Within PBEsol + spin-orbit coupling, SrZnBi2 (I4/mmm) is found to have a superconducting transition temperature for μ* = 0.10 of 0.28 K and a superconducting transition temperature for μ* = 0.16 of 0.00 K.
Within r²SCAN, CuGaCr4Se8 (F-43m) (at 300 K) is found to have a median heat-carrier MFP of 110 nm, a median group velocity of heat-carrying phonons of 2.4 km s⁻¹ and a median phonon lifetime (heat-carrying modes) of 34 ps.
La2(SeO4)3 (R-3c) was studied in r²SCAN, where its specific heat capacity at constant volume cV (T = 298 K) equals 0.447 J/(g K).
Within r²SCAN, ZnSc2O4 (Fd-3m) is found to have a mean Zn on-site force constant of 125 N/m, a mean Sc on-site force constant of 281 N/m and a mean O on-site force constant of 189 N/m.
Cu2MgF6 (Pnnm) was studied in r2SCAN and HSE06, where its ε∞ equals 2.21, its ε_ionic equals 3.45, its n equals 1.49, its optical anisotropy Δn equals 0.062, its reflectance in the transparent region below the gap equals 0.038 and its αel equals 7.33 Å³ per formula unit.
Conduction-band electrons in Li2TaNbO6 (R3) was studied in PBEsol on HSE06 bands + spin-orbit coupling (remark: The mobility isn't shown to be converged with the carriers' mesh of wavevectors; The conductivity mass isn't shown to be converged with the carriers' mesh of wavevectors), where its DOS effective mass including valley degeneracy at 300 K equals 5.3 m0, its 300 K effective density of states of the band equals 31 ×10¹⁹ per cm³, its modeled Seebeck coefficient at a carrier concentration of 1 × 10¹⁸ cm⁻³ and 300 K equals -640 μV K⁻¹, its modelled peak thermoelectric power factor at 300 K equals 7.1 μW/(cm K²), its ε∞ equals 4.50 and its εs equals 36.2.
Within r²SCAN, GaHfSbO6 (P42nm) is found to have a max. EO coefficient rij of 0.72 pm/V, a maximum n³r of 6.77 pm/V and a largest n³r divided by the dielectric constant along the field of 0.47 pm/V.
Within r2SCAN + spin-orbit coupling, hole-type charge carriers in Zn2SnGeAs4 (I-4) (remark: The undoped crystal's own electrons and holes change the coefficient by 10 μV/K or more up to 10¹⁸ per cm³ at 600 K and up to 10¹⁹ at 900 K, and the second set's often at heavier doping and lower temperature too. Those values, of which some even have their sign reversed, hang on the gap, and on giving electrons and holes the same relaxation time. r2SCAN usually makes a gap too narrow. HSE06 gives these bands a gap of 0.82 eV) is found to have a S (900 K, doping 1e+18 cm⁻³) of -55 μV K⁻¹, a S (900 K, doping 1e+19 cm⁻³) of 375 μV K⁻¹, a S (900 K, doping 1e+20 cm⁻³) of 246 μV K⁻¹ and a S (900 K, doping 1e+21 cm⁻³) of 106 μV K⁻¹.
K2SmP2S7 (C2) was studied in r²SCAN, where its refractive index with the optical electric field at polar angle 5° from the z-axis and azimuthal angle 180° from the x-axis equals 1.851, its n (E ∥ b) equals 2.080 and its refractive index with the optical electric field at polar angle 85° from the z-axis and azimuthal angle 0° from the x-axis equals 2.144.
1212-type TlSr2YCu2O7 was studied in r²SCAN, where its formation enthalpy equals -2.10 eV atom⁻¹.
NaDySe2 (R-3m) (at 600 K) was studied in r2SCAN+rVV10, where its cubic anharmonic force as a percentage of the harmonic force at classical thermal displacements equals 29, its four-phonon scattering as a percentage of all scattering of heat-carrying phonons equals 18 and its tunnelling contribution as a percentage of thermal conductivity equals 9.
Within r2SCAN + spin-orbit coupling, electrons in Nb9VO25 (I-4) is found to have a peak τ-scaled power factor σS²/τ at 300 K of 6.0 ×10¹⁰ W/(m K² s), a peak τ-scaled power factor σS²/τ at 600 K of 7.9 ×10¹⁰ W/(m K² s) and a peak τ-scaled power factor σS²/τ at 900 K of 10 ×10¹⁰ W/(m K² s).
CaPt5 (P6/mmm) was studied in r²SCAN, where its frequency of the highest phonon mode equals 247 cm-1, its average phonon frequency equals 122 cm-1, its Debye temperature from the first moment of the phonon density of states equals 234 K, its largest frequency gap in the phonon band structure equals 0 cm-1, its zero-point energy equals 22.7 meV per atom and its specific heat capacity at constant volume cV (T = 298 K) equals 0.142 J/(g K).
Pr3RuO7 (Amm2) was studied in r²SCAN, where its average volume per atom equals 14.3 A^3/atom. Experimentally, Pr3RuO7 (Cmcm) has a volume of 13.87 Å³/atom (diffraction).
Sn2Sb2Te5 (P-3m1) was studied in r2SCAN and r2SCAN+rVV10, where its max. polar LO freq. equals 161 cm-1.
L12 Ni3Pt (Pm-3m) was studied in GGA-PBEsol, where its ħω_p (majority spin) equals 4.9 eV, its majority-spin DOS at EF equals 0.30 per eV per atom, its EPC constant λ (majority spin) equals 0.12, its transport EPC parameter in the majority spin channel equals 0.11, its ωp for minority-spin electrons equals 4.6 eV and its N(EF) for minority spin equals 1.61 per eV per atom.